BaSr2CaO4 (No. 65), (001) plane strained biaxially by -2.4% | MS2 | mean atomic volume: 17 Å³/atom
Ba2BeN2 (No. 139) | DFT-PBEsol (remark: doubtful) | total (electronic + ionic) dielectric constant: 45
Sc2Co3Ga (No. 166), pressure: 5 GPa | DFT-r2SCAN | lattice parameter along the a axis: 4.953 angstrom | cell parameter along the c axis: 11.39 angstrom | volumetric mass density: 6.928 g/cm³ | mean nearest-neighbour (NN) spacing: 2.508 angstrom | minimum distance from Ga to its nearest neighbors: 2.376 angstrom | maximum first-shell Ga–neighbour separation r_max: 2.376 angstrom
InGaAl4N4P2 (Cm) | MS1 (remark: doubtful: it includes the strain energy of another functional's geometry) | E_form: -0.5 eV atom⁻¹
LiICl2 (No. 194) | DFT-PBEsol | mean atomic volume: 26 Å³/atom
FrAlO2 (No. 227) | r2SCAN0 | calculated band gap: 7.1 eV
SrSbBiO6 (P312), +3% uniaxial strain along [11-20] | DFT-HSE06 | calculated Eg (direct): 3.280 eV
α-tin(II) sulfide, (010) plane strained biaxially by -1.2% | PET-OMat-S (machine-learned potential) | lowest optical phonon frequency at Γ (imaginary shown as negative): 32.13 1/cm | Tr(κL)/3 at room temperature: 1.647 W m-1 K-1 | orientation-averaged phonon thermal conductivity at room temperature for isotopically pure material: 1.668 W m-1 K-1; vs experimental value: unstrained SnS (Pnma): thermal conductivity 1.918 W/(m K) (polycrystal, 99% dense, 323 K, total conductivity from thermal diffusivity)
cotunnite HfO2 (Pnma), -2.4% biaxial strain in the (001) plane | DFT-r2SCAN | lattice parameter along the a axis: 5.408 angstrom | unit cell dimension b: 3.237 angstrom | cell parameter along the c axis: 6.598 angstrom | volumetric mass density: 12.10 g/cm³ | mean nearest-neighbour (NN) spacing: 2.144 angstrom | minimum distance from Hf to its nearest neighbors: 2.118 angstrom; vs experimental value: unstrained HfO2 (phase not stated): density 10.2 g/cm³
zinc(II) oxide (No. 136) | LDA+U | calculated Eg (direct): 1.591 eV; vs experimental value: ZnO (P63mc): band gap 3.2 eV (300 K)
InSb3Se2Te4 (No. 160), at the lattice parameters of BiSb3Se2Te4 | r2SCAN+D3(BJ) | lowest optical phonon frequency at Γ (imaginary shown as negative): 12.60 1/cm
Ni2AuIn (No. 123) | SCAN | mean atomic volume: 14 Å³/atom
HfV3C4 (Pm-3m) | DFT-HSE06 (remark: without LO-TO splitting) | highest Γ-point phonon frequency: 837 1/cm
RbNaLiSb (No. 160) | DFT-PBEsol (remark: doubtful: the gap is so narrow that the bands may be crossed or inverted) | calculated Eg (direct): 0.175 eV
ScZrRh2 (Fm-3m) | SevenNet-l3i5 (machine-learned potential) | shear modulus (VRH average): 14.65 GPa | VRH Young's modulus: 42.59 GPa | second-order elastic constant C11: 158.5 GPa | second-order elastic constant C12: 152.8 GPa | second-order elastic constant C44: 36.37 GPa | Poisson's ratio (Hill): 0.454
K6B2SbAsP2 (No. 1) | DFT-r2SCAN | ⟨ε∞⟩: 4.300 | polarization-averaged long-wavelength refractive index: 2.074
MgLuY (No. 107) | DFT-r2SCAN (remark: doubtful: the average over energy may be far from the value at the Fermi level itself, and can even change the other way) | density of states within about 0.2 eV of the Fermi energy: 1.301 states/eV per atom | average vF: 2.376 10⁵ m/s
ZrS (P4/nmm), +2% biaxial strain in the (001) plane, other dimensions held | DFT (LDA) | strain energy Es: 15.18 meV atom⁻¹ | mean in-plane stress σ∥ (positive = tensile): 6.840 GPa
Li2ClI (No. 122), (001) plane strained biaxially by +1.5% | DFT-PBEsol | lowest optical phonon frequency at Γ (imaginary shown as negative): 56.52 1/cm | ⟨ε∞⟩: 3.016 | polarization-averaged long-wavelength refractive index: 1.737 | double refraction (ne − no): 0.007
BaAuIn2Ge (No. 107) | OFR2 | density of states within about 0.2 eV of the Fermi energy: 0.323 states/eV per atom
Pb7STe6 (No. 166) | DFT (LDA) | E_form: -0.4 eV atom⁻¹
La2Zr2O5Te2 (No. 139) | DFT-HSE06 | mean atomic volume: 21 Å³/atom
Mo2AlNi (No. 65) | MACE-MPA-0 (machine-learned potential) | E_form: -0.1 eV atom⁻¹
HgMg5S4Te2 (No. 146) | DFT-PBEsol | elastic Debye temperature θD: 220.6 K